[SCAN] Au2CdGeTe4 [I-42m] (remark: doubtful: it includes the strain energy of another functional's geometry): formation energy = -0.16 eV/atom
[BEEF-vdW] Ir7Ag [Fm-3m]: volume = 15.0 Å³/atom
[r2SCAN+D3(BJ)] MgGa2SnO6 [P-3m1]: volume = 11.5 Å³/atom
[rVV10] C₁₂H₈Br₂CuN₄ [P1̄]: net magnetic moment = 0.04 μB/atom
[DFT-HSE06] Sc₂MgGeO₅ [P3m1]: onset of strong absorption (10 per μm) = 3.609 eV, reflectance at 589 nm = 15.09 %, refractive index at 589 nm = 2.270, extinction coefficient at 589 nm = 0.000, refractive index at 193 nm = 2.694, extinction coefficient at 193 nm = 1.146
[mTASK] ordered MgSb₀.₅As₁.₅ [Cmc2₁], at 1.5 GPa: calculated smallest direct gap = 1.759 eV
[HSE12] Hf₃Si₅Ge [C2], on the lattice of Ti3Si5Ge: density of states within about 0.2 eV of the Fermi level = 0.246 states/eV per atom
[WC] MnAu₂Ag₆ [P1̄], -1% uniaxial strain along [100]: density of states within about 0.2 eV of the Fermi level = 0.355 states/eV per atom, spin polarisation near the Fermi level = -19.97 %, largest spin moment on one atom = 4.016 μB
[r2SCANh] Sn₃HfS₃Se₅ [P3m1]: calculated smallest direct gap = 1.891 eV, median energy of the optical transitions = 5.573 eV
[PET-OMat-S (machine-learned potential)] Mg2AuZn3 [R-3m]: bulk modulus = 74 GPa
[PET-MAD-S 1.6 (machine-learned potential)] In₃TeS₂ [P3̄m1] (remark: doubtful: it includes the strain energy of another functional's geometry): formation energy = -0.51 eV/atom
[DFT-r2SCAN] LiLaO2 [P4/nmm], on the lattice of LiYO2: calculated smallest direct gap = 1.474 eV
[DFT-HSE06] Nb₂MoO₈ [Cmm2], -3.6% uniaxial strain along [010]: lattice constant a = 3.808 Å, lattice constant b = 19.75 Å, lattice constant c = 3.998 Å, density = 4.526 g/cm³, mean transverse strain = 1.222 %
[DFT-r2SCAN] cubic SrSnO3 [Pm-3m], +3% biaxial strain in the (111) plane: hole mass (harmonic mean over directions) = 1.154 m_e, energy relative to the unstrained cell = 22.26 meV/atom, mean in-plane stress, positive in tension = 8.825 GPa
[DFT (LDA)] ordered Sr₀.₅Ca₀.₅AuAl [P3̄m1] (remark: doubtful: it includes the strain energy of another functional's geometry): formation energy = -0.64 eV/atom
[DFT-PBEsol] CsLuO2 [R-3m]: calculated smallest direct gap = 2.534 eV
[DFT-r2SCAN] TiNi2Si6 [Immm], -2% biaxial strain in the (010) plane: calculated band gap = 0.00 eV
[PET-MAD-S 1.6 (machine-learned potential)] V₂TiSi₂C₅ [P3m1], -0.5% biaxial strain in the (0001) plane: volume = 11.3 Å³/atom
[BEEF-vdW] Fe₄Co₃Pt [I4/mmm] (remark: doubtful: it includes the strain energy of another functional's geometry): formation energy = -0.04 eV/atom
[sX-LDA] Li6PSe5Cl [F-43m]: calculated band gap = 1.77 eV
[PET-OMAD-S+D3(BJ) (machine-learned potential)] C₇H₃F₂N [P2₁/m], at 3 GPa: volume = 9.5 Å³/atom; vs measured: C7H3F2N (P21/m) at ambient pressure: volume = 11.80 Å³/atom (172 K, diffraction)
[DFT-r2SCAN] MoPt₅ [P4/mmm]: density of states within about 0.2 eV of the Fermi level = 1.158 states/eV per atom
[PET-OMAD-S (machine-learned potential)] ordered CdSn₂Se₂.₅Te₀.₅ [P3m1]: bulk modulus = 54 GPa
[DFT-r2SCAN] InB₅AsSb₅ [P3m1]: volume = 19.7 Å³/atom
[DFT-PBEsol] CoCu4Al5 [C2/m]: volume = 13.3 Å³/atom
[DFT-r2SCAN] La2GaNiO6 [R-3]: density of states within about 0.2 eV of the Fermi level = 0.183 states/eV per atom, spin polarisation near the Fermi level = 100 %, largest spin moment on one atom = 0.982 μB
[DFT-PBEsol] Cu₂ZnZrSe₃Te [Cm]: formation energy = -0.54 eV/atom
[DFT-r2SCAN] RbSbV₂O₆ [I4̄2m], at 3 GPa: change in volume = -1.512 %
[DFT-r2SCAN] Ag₃NbSeTe₃ [Ima2], Cm order with 42% unlike pairs: volume = 32.2 Å³/atom
[MACE-MPA-0 (machine-learned potential)] CrMoPt₆ [P6̄m2]: volume = 15.1 Å³/atom
[DFT-r2SCAN] beta-B₂O₃ [Cmc2₁]: formation energy = -2.53 eV/atom; vs measured: B2O3 (phase not stated): formation enthalpy = -302 kcal/mol (298 K, crystalline)
[DFT-r2SCAN] Ge₃Pb₈C [P3m1]: formation energy = 0.47 eV/atom